When GeBi2Sb2Te7 (space group P-3m1) (-2.25% uniaxial strain along [11-20]) is calculated with rev-vdW-DF2, the a-axis length is 4.337 angstrom, the c-axis length is 24.07 angstrom, the calculated density is 6.992 g/cc, the mean nearest-neighbour distance is 3.046 angstrom, the minimum first-shell distance around Bi is 3.064 angstrom and the largest Bi–ligand distance in the first coordination shell is 3.251 angstrom.
When intermetallic Mo2RhCo5 (space group Amm2) is calculated with r²SCAN, the a-axis length is 4.169 angstrom, the lattice parameter b is 5.163 angstrom, the c-axis length is 8.864 angstrom, the calculated density is 10.26 g/cc and the mean nearest-neighbour distance is 2.507 angstrom.
When AlBNP (space group P3m1) is calculated with r2SCAN+rVV10, the a-axis length is 3.059 angstrom, the c-axis length is 15.87 angstrom, the calculated density is 3.206 g/cc and the mean nearest-neighbour distance is 1.816 angstrom.
When intermetallic MnFe6Co (space group P4/mmm) (-1.5% uniaxial strain along [001]) is calculated with GGA-PBEsol, the a-axis length is 3.960 angstrom, the c-axis length is 5.501 angstrom, the calculated density is 8.640 g/cc, the mean nearest-neighbour distance is 2.408 angstrom, the minimum first-shell distance around Co is 2.416 angstrom and the largest Co–ligand distance in the first coordination shell is 2.416 angstrom.
When V4CdO10 (space group Amm2) (+1.5% uniaxial strain along [001]) is calculated with r²SCAN, the a-axis length is 11.28 angstrom, the lattice parameter b is 3.600 angstrom, the c-axis length is 10.99 angstrom, the calculated density is 3.543 g/cc, the mean nearest-neighbour distance is 1.759 angstrom and the minimum first-shell distance around Cd is 2.213 angstrom.
When MgZn3Se3Te (space group R3m) is calculated with r²SCAN, the a-axis length is 4.136 angstrom, the c-axis length is 40.63 angstrom, the calculated density is 4.841 g/cc and the mean nearest-neighbour distance is 2.484 angstrom.
We ran HSE on Ba2Cu2STeF2 (space group P4mm) and found that its a-axis length is 4.260 angstrom, its c-axis length is 9.357 angstrom, its calculated density is 5.862 g/cc and its mean nearest-neighbour distance is 2.579 angstrom.
We ran r²SCAN on Al3B3P4As2 (space group P3m1) and found that its a-axis length is 3.585 angstrom, its c-axis length is 18.04 angstrom, its calculated density is 3.201 g/cc and its mean nearest-neighbour distance is 2.125 angstrom.
We ran r²SCAN on CaCoO2 (calcium cobalt oxide) (space group P4/mmm) (at 4 GPa) and found that its a-axis length is 3.790 angstrom, its c-axis length is 3.131 angstrom, its calculated density is 4.836 g/cc, its mean nearest-neighbour distance is 2.036 angstrom and its average Co-site bond length (4 nearest neighbors) is 1.895 angstrom.
We ran HSE on CuAuInAlTe4 (space group I-4) (-1.6% biaxial strain in the (110) plane) and found that its a-axis length is 6.211 angstrom, its c-axis length is 12.31 angstrom, its calculated density is 6.387 g/cc, its mean nearest-neighbour distance is 2.626 angstrom, its minimum first-shell distance around Au is 2.717 angstrom and its largest Au–ligand distance in the first coordination shell is 2.729 angstrom.
We ran GGA-PBEsol on Fe2Pd6Au (space group Fmmm) (no spin) and found that its a-axis length is 3.703 angstrom, its lattice parameter b is 11.64 angstrom, its c-axis length is 11.65 angstrom, its calculated density is 12.53 g/cc and its mean nearest-neighbour distance is 2.527 angstrom.
We ran r²SCAN on VTi2Si3C6 (space group P3m1) (-2% uniaxial strain along [11-20]) and found that its a-axis length is 3.162 angstrom, its c-axis length is 15.91 angstrom, its calculated density is 3.698 g/cc, its mean nearest-neighbour distance is 1.913 angstrom, its minimum first-shell distance around Si is 1.884 angstrom and its largest Si–ligand distance in the first coordination shell is 1.922 angstrom.
When Ti4SnS10 (titanium tin sulfide) (space group C2/m) (+3.6% biaxial strain in the (001) plane) is calculated with HSE06+D3, the a-axis length is 13.64 angstrom, the lattice parameter b is 3.570 angstrom, the c-axis length is 13.18 angstrom, the calculated density is 3.266 g/cc, the mean nearest-neighbour distance is 2.403 angstrom and the minimum first-shell distance around Ti is 2.340 angstrom.
We ran GGA-PBEsol on NaLuTe2 (sodium lutetium telluride) (space group R-3m) and found that its a-axis length is 4.288 angstrom, its c-axis length is 22.36 angstrom, its calculated density is 6.340 g/cc and its mean nearest-neighbour distance is 3.054 angstrom.
When CsK2RhO2 (cesium potassium rhodium oxide) (space group I4/mmm) is calculated with HSE, the a-axis length is 5.388 angstrom, the c-axis length is 9.943 angstrom, the calculated density is 3.981 g/cc, the mean nearest-neighbour distance is 2.375 angstrom, the minimum first-shell distance around Cs is 3.095 angstrom and the largest Cs–ligand distance in the first coordination shell is 3.095 angstrom.
When In3Al2N2P3 (space group R3m) (-1% biaxial strain in the (0001) plane) is calculated with r²SCAN, the a-axis length is 3.752 angstrom, the c-axis length is 46.72 angstrom, the calculated density is 4.541 g/cc, the mean nearest-neighbour distance is 2.208 angstrom, the minimum first-shell distance around In is 2.158 angstrom and the largest In–ligand distance in the first coordination shell is 2.556 angstrom.
When orthorhombic palladium monosilicide is calculated with r²SCAN, the a-axis length is 5.570 angstrom, the lattice parameter b is 3.462 angstrom, the c-axis length is 6.125 angstrom, the calculated density is 7.565 g/cc, the mean nearest-neighbour distance is 2.435 angstrom and the shortest Pd–X distance (X any atom) is 2.435 angstrom. In experiments on it, a = 5.599, b = 3.381, c = 6.133 Å (diffraction, on the paper's own axes) and the density is 7.69 g/cm³.
We ran r²SCAN on intermetallic Ta2Mo5 (space group I4/mmm) and found that its a-axis length is 3.185 angstrom, its c-axis length is 22.39 angstrom, its calculated density is 12.31 g/cc and its mean nearest-neighbour distance is 2.742 angstrom.
When intermetallic Hf3In2 (space group R-3m) (at 1 GPa) is calculated with r²SCAN, the a-axis length is 4.930 angstrom, the c-axis length is 15.25 angstrom, the calculated density is 11.87 g/cc, the mean nearest-neighbour distance is 2.953 angstrom, the minimum first-shell distance around In is 2.878 angstrom and the largest In–ligand distance in the first coordination shell is 3.601 angstrom.
When intermetallic Sc2Rh4ZnSn (space group R-3m) is calculated with r²SCAN, the a-axis length is 4.444 angstrom, the c-axis length is 21.80 angstrom, the calculated density is 9.159 g/cc and the mean nearest-neighbour distance is 2.672 angstrom.
We ran r²SCAN on intermetallic NbW2Mo4 (space group C2/m) (at 12 GPa) and found that its a-axis length is 18.02 angstrom, its lattice parameter b is 4.434 angstrom, its c-axis length is 2.714 angstrom, its calculated density is 13.00 g/cc, its mean nearest-neighbour distance is 2.693 angstrom and its minimum first-shell distance around Mo is 2.681 angstrom.
When GaSc2N3 (space group Amm2) is calculated with r²SCAN, the a-axis length is 4.500 angstrom, the lattice parameter b is 3.587 angstrom, the c-axis length is 18.86 angstrom, the calculated density is 4.399 g/cc and the mean nearest-neighbour distance is 2.060 angstrom.
When xenon (space group Fm-3m) is calculated with HSE06+D3, the a-axis length is 6.604 angstrom, the calculated density is 3.028 g/cc and the mean nearest-neighbour distance is 4.669 angstrom. In the lab, Xe (Fm-3m) shows a = 6.35 Å (fcc). In the lab, Xe (solid, Fm-3m) shows a density of 3.779 g/cm³ (0 K).
We ran r2SCAN+D3(BJ) on C10F8 (space group P2_1/c) (at 1.5 GPa) (remark: doubtful: two programs disagree under rVV10) and found that its a-axis length is 8.518 angstrom, its c-axis length is 8.291 angstrom and its relative volume variation is -9.169 %.